First-principles data

SnPb9Si2 (P-4m2) was studied in HSE06 hybrid DFT, where its computed band gap equals 0.00 eV.
Within HSE03, Pd8TeSe (C2) is found to have a computed band gap of 0.00 eV.
Within HSE06 hybrid DFT, tetragonal Al5 P1 Sb4 (I4̄) (external pressure of 3 GPa) is found to have a computed band gap of 1.70 eV.
trigonal Cu2 F6 Ti1 (P3̄1m) was studied in DFT (PBEsol), where its computed band gap equals 0.82 eV.
Within PBEsol+DMFT, orthorhombic Au3 Bi1 Co2 In2 (Pmm2) is found to have a computed band gap of 0.00 eV.
tetragonal Cs1 H2 Rb1 (P4/mmm) (+2.4% equibiaxial strain in (110)) was studied in GW (G0W0 from PBE), where its computed band gap equals 4.36 eV.
tetragonal Ca2 Ge1 Mg1 N1 (P4/mmm) was studied in HSE06 hybrid DFT, where its computed band gap equals 0.00 eV.
Within SOGGA11, Ag6ZnGa (P-6m2) is found to have a computed band gap of 0.00 eV.
tetragonal Cu4 Sb1 Sn1 (P4mm) was studied in r2SCAN meta-GGA, where its computed band gap equals 0.00 eV.
Measurements on Sr2YTaO6 (P21/c) at ambient pressure find an optical gap of 4.7 eV (at room temperature, from the onset of optical absorption). double perovskite Sr₂YTaO₆ (external pressure of 12 GPa) was studied in DSH, where its computed band gap equals 6.72 eV.
monoclinic As1 Li1 O1 Se1 (Cm) was studied in optPBE-vdW, where its computed band gap equals 0.96 eV.
Within HSE06+D3, monoclinic C₈H₈Br₄ (P2₁/c) (+2.25% equibiaxial strain in (001)) is found to have a computed band gap of 4.57 eV.
Lu2SSe2 (Immm) was studied in CAM-B3LYP, where its computed band gap equals 4.61 eV.
Within HSE12, tetragonal Au1 Y2 Zn3 (P4mm) is found to have a computed band gap of 0.00 eV.
Within HSE06 hybrid DFT, rhombohedral Al1 Rh1 Sr2 (R3m) is found to have a computed band gap of 0.00 eV.
Within HSE06 hybrid DFT, trigonal As1 Ga5 N7 Sb3 (P3m1) is found to have a computed band gap of 0.00 eV.